r²SCAN, quasi-harmonic to first order run on CaZn₂N₂ (calcium zinc nitride) (space group P3̄m1, #164) finished: mean linear thermal expansion at 300 K by r2SCAN = 11.7 10⁻⁶/K, mean linear thermal expansion from 300 to 1000 K by r2SCAN = 13.1 10⁻⁶/K, mean Grüneisen parameter at 300 K by r2SCAN = 1.63, thermal pressure coefficient at 300 K by r2SCAN = 4.57 MPa/K, thermal expansion along a at 300 K by r2SCAN = 8.9 10⁻⁶/K, thermal expansion along b at 300 K by r2SCAN = 8.9 10⁻⁶/K
r²SCAN, quasi-harmonic to first order run on half-Heusler TiFeTe finished: mean linear thermal expansion at 300 K by r2SCAN = 8.2 10⁻⁶/K, mean linear thermal expansion from 300 to 1000 K by r2SCAN = 8.7 10⁻⁶/K, mean Grüneisen parameter at 300 K by r2SCAN = 1.68, thermal pressure coefficient at 300 K by r2SCAN = 3.78 MPa/K
r²SCAN, quasi-harmonic to first order run on BaSr₂Y₆O₁₂ (barium strontium yttrium oxide) (space group P6̄, #174) finished: mean linear thermal expansion at 300 K by r2SCAN = 9.8 10⁻⁶/K, mean linear thermal expansion from 300 to 1000 K by r2SCAN = 10.8 10⁻⁶/K, mean Grüneisen parameter at 300 K by r2SCAN = 1.50, thermal pressure coefficient at 300 K by r2SCAN = 3.46 MPa/K
r²SCAN, quasi-harmonic to first order run on Y₃ZrO (yttrium zirconium oxide) (space group Pm3̄m, #221) finished: mean linear thermal expansion at 300 K by r2SCAN = 11.32 10⁻⁶/K, mean linear thermal expansion from 300 to 1000 K by r2SCAN = 11.8 10⁻⁶/K, mean Grüneisen parameter at 300 K by r2SCAN = 1.35, thermal pressure coefficient at 300 K by r2SCAN = 2.31 MPa/K
r²SCAN+rVV10, quasi-harmonic to first order run on Sr₂MnAs₂ (strontium manganese arsenide) (space group Ibam, #72) finished: mean linear thermal expansion at 300 K by r2SCAN = 13.1 10⁻⁶/K, mean linear thermal expansion from 300 to 1000 K by r2SCAN = 13.4 10⁻⁶/K, mean Grüneisen parameter at 300 K by r2SCAN = 1.31, thermal pressure coefficient at 300 K by r2SCAN = 1.93 MPa/K
r²SCAN, quasi-harmonic to first order run on HfTe4 (space group P4/mcc) finished: mean linear thermal expansion at 300 K by r2SCAN = 11.9 10⁻⁶/K, mean linear thermal expansion from 300 to 1000 K by r2SCAN = 11.8 10⁻⁶/K, mean Grüneisen parameter at 300 K by r2SCAN = 0.84, thermal pressure coefficient at 300 K by r2SCAN = 1.05 MPa/K, thermal expansion along a at 300 K by r2SCAN = 11.6 10⁻⁶/K, thermal expansion along b at 300 K by r2SCAN = 11.6 10⁻⁶/K
r²SCAN, quasi-harmonic to first order run on Nb₅Si₃B (space group P6₃/mcm, #193) finished: mean linear thermal expansion at 300 K by r2SCAN = 6.4 10⁻⁶/K, mean linear thermal expansion from 300 to 1000 K by r2SCAN = 7.2 10⁻⁶/K, mean Grüneisen parameter at 300 K by r2SCAN = 1.66, thermal pressure coefficient at 300 K by r2SCAN = 4.00 MPa/K
r²SCAN, quasi-harmonic to first order run on Fe₃GaGe₂ (iron gallium germanide) (space group P6/mmm, #191) finished: mean linear thermal expansion at 300 K by r2SCAN = 11.3 10⁻⁶/K, mean linear thermal expansion from 300 to 1000 K by r2SCAN = 12.2 10⁻⁶/K, mean Grüneisen parameter at 300 K by r2SCAN = 1.59, thermal pressure coefficient at 300 K by r2SCAN = 4.18 MPa/K
r²SCAN, quasi-harmonic to first order run on D03 Fe3Co (space group Fm-3m) finished: mean linear thermal expansion at 300 K by r2SCAN = 10.31 10⁻⁶/K, mean linear thermal expansion from 300 to 1000 K by r2SCAN = 11.4 10⁻⁶/K, mean Grüneisen parameter at 300 K by r2SCAN = 1.80, thermal pressure coefficient at 300 K by r2SCAN = 5.90 MPa/K
r²SCAN, quasi-harmonic to first order run on LaTi₄Se₈ (lanthanum titanium selenide) (space group R3̄m, #166) finished: mean linear thermal expansion at 300 K by r2SCAN = 15.9 10⁻⁶/K, mean linear thermal expansion from 300 to 1000 K by r2SCAN = 16.3 10⁻⁶/K, mean Grüneisen parameter at 300 K by r2SCAN = 1.295, thermal pressure coefficient at 300 K by r2SCAN = 2.06 MPa/K
r²SCAN+rVV10, quasi-harmonic to first order run on Al2GeTe (space group I-42d) finished: mean linear thermal expansion at 300 K by r2SCAN = 5.9 10⁻⁶/K, mean linear thermal expansion from 300 to 1000 K by r2SCAN = 6.6 10⁻⁶/K, mean Grüneisen parameter at 300 K by r2SCAN = 0.71, thermal pressure coefficient at 300 K by r2SCAN = 1.00 MPa/K
r²SCAN, quasi-harmonic to first order run on dimagnesium silicide (Mg₂Si) (space group Fm3̄m, #225) finished: mean linear thermal expansion at 300 K by r2SCAN = 13.8 10⁻⁶/K, mean linear thermal expansion from 300 to 1000 K by r2SCAN = 14.9 10⁻⁶/K, mean Grüneisen parameter at 300 K by r2SCAN = 1.34, thermal pressure coefficient at 300 K by r2SCAN = 2.34 MPa/K [lab value: linear thermal expansion coefficient = 14.8 10⁻⁶/K (CaF2 type), Grüneisen parameter = 1.17 (polycrystal, 295 K, macroscopic value from thermal expansion and calorimetry)]